Computed values

Within PBEsol+U, Cu3N (space group Pm-3m) (+0.8% biaxial strain in the (110) plane) is found to have a cell volume per atom of 14 Å3/atom. Measurements on unstrained Cu3N (Pm-3m) find a volume of 13.87 Å³/atom (diffraction).
zinc-blende CdSe (space group F-43m) (+2.4% biaxial strain in the (110) plane) was studied in Stillinger-Weber (force field), where its cell volume per atom equals 29 Å3/atom. Experimentally, unstrained CdSe (P63mc) has a volume of 28.05 Å³/atom (diffraction).
Within PET-MAD-S 1.6 (machine-learned potential), orthorhombic AlGa4In2P7 (space group Imm2, orthorhombic) (under uniaxial strain of +2% in the [100] direction) is found to have a cell volume per atom of 22 Å3/atom.
Within CHGNet 0.3.0+D3(BJ) (machine-learned potential), rhombohedral Al3GaN4 (space group R3m, rhombohedral) is found to have a cell volume per atom of 11 Å3/atom.
Within PET-MAD-S 1.6 (machine-learned potential), tetragonal Al3NP2 (space group P-4m2, tetragonal) (under uniaxial strain of +3% in the [001] direction) is found to have a cell volume per atom of 17 Å3/atom.
orthorhombic Bi3PS2 (space group Immm, orthorhombic) was studied in DFT-LDA, where its cell volume per atom equals 24 Å3/atom.
Within DFT (r2SCAN), tetragonal TaW3GeSi7 (space group P4mm, tetragonal) is found to have a cell volume per atom of 14 Å3/atom.
monoclinic Al7InN5As3 (space group Pm, monoclinic) was studied in TM, where its cell volume per atom equals 15 Å3/atom.
trigonal Bi2O2S (space group P-3m1, trigonal) (under biaxial strain of -2% in the (0001) plane) was studied in AM05, where its cell volume per atom equals 18 Å3/atom.
tetragonal Cu3AlCo6W2 (space group I4mm, tetragonal) was studied in HSE12s (remark: doubtful: the cell isn't fully relaxed), where its cell volume per atom equals 13 Å3/atom.
VRuCoSi3 (space group R3m) (at 3 GPa) was studied in rev-vdW-DF2, where its cell volume per atom equals 14 Å3/atom.
AlV2C MAX phase (under biaxial strain of -1.5% in the (10-10) plane) was studied in DFT (PBEsol), where its cell volume per atom equals 11 Å3/atom.